First-principles data

crystal  symmetry  system  method  remark  ionization energy [eV]  measured
germanium(IV) nitride  -  slab cut parallel to the (0001) plane, roughly 8 Å in thickness, outermost N sites occupied by Sb  r²SCAN  -  5.35  -
CuPt-ordered Ga2AsSb  R3m  (11-20) surface, 4.2 Å film  GGA-PBE  -  5.04  -
MgZnO2  R-3m  (10-10) surface, 5.2 Å film  rSCAN  -  4.09  -
aluminum antimonide  -  (110) surface plane, 8.7 Å slab  HSE  -  5.30  ionisation energy 5.22 eV ((110) face)
Ga3AlSb4  #156  (11-20) surface plane, 10.8 Å slab  GGA-PBEsol  -  4.80  -
WMoO6  #31  freestanding sheet, 1 layer thick  GGA-PBE  doubtful  8.13  -
aluminium oxide  -  slab cut parallel to the (0001) plane, roughly 9 Å in thickness, outermost Al sites occupied by Ga  GGA-PBE  -  6.29  -
KGdO2  #166  (11-20) surface plane, 5.2 Å slab  GGA-PBEsol  -  3.07  -
Zn2STe  #156  (11-20) surface plane, 8.1 Å slab  GGA-PBE  -  5.44  -
Bi2InSbTe6  -  sheet  GGA-PBE  doubtful  5.12  -
InGaSb2  #156  (11-20) surface plane, 4.4 Å slab  GGA-PBE  -  5.01  -
HgCd2S2Se  #156  (11-20) surface plane, 6.3 Å slab  HSE  -  6.20  -
HgZnBiBr  #156  (11-20) surface plane, 4.7 Å slab  GGA-PBE  -  5.08  -
Zr2TiSnS8  -  freestanding sheet  HSEsol  -  6.90  -
Sn3S2Se4  #8  freestanding sheet, 2 monolayers  HSE06@PBE  doubtful  6.31  -
aluminium tantalate  #109  (110) surface plane, 4.6 Å slab  r²SCAN  -  8.33  -
Ge4H  -  freestanding sheet, Br substitution at the outermost H sites  r²SCAN  -  5.73  -
AlBN2  #156  (11-20) surface plane, 10.0 Å slab  r²SCAN  -  5.16  -
In5P2AsSb2  R3m  (11-20) surface, 4.4 Å film  GGA-PBEsol  -  5.09  -
GaAlPSb  #160  (11-20) surface plane, 6.3 Å slab  DFT-LDA  -  5.11  -
Pb2SSe  Pmn21  (100) surface, 4.3 Å film  HSEsol  -  5.30  -
Cd3S2Se  #156  (11-20) surface plane, 6.4 Å slab  revPBE  -  5.68  -
rutile (titania)  -  (100) surface plane, 11.5 Å slab  GGA-PBEsol  -  7.65  TiO2 (P42/mnm): ionisation energy 8 eV ((110) face)
SnGeSb4Se8  -  freestanding sheet  GGA-PBE  doubtful  5.42  -
chalcopyrite MgSiN2  I-42d  (110) surface, 6.5 Å film  GGA-PBEsol  -  5.27  -
silicon dioxide  -  slab cut parallel to the (100) plane, roughly 8 Å in thickness, outermost O sites occupied by S  PBE+D3(BJ)  -  4.39  -
MgS  -  (001) film, about 10 Å thick, with Cd for the outermost Mg  r²SCAN  -  4.98  -
CdZnTe2  #156  (11-20) surface plane, 6.6 Å slab  r²SCAN  -  5.70  -
WSSe  -  freestanding sheet  r²SCAN  doubtful  5.27  -
lanthanum lutetium oxide  #156  (11-20) surface plane, 7.5 Å slab  PBE+D3(BJ)  -  4.18  -
InGaSSe  #160  freestanding sheet, 2 monolayers  PBE+D3  -  5.76  -
germanium  -  (110) surface plane, film thickness: 6.0 Å, termination: H  RPBE  -  4.62  -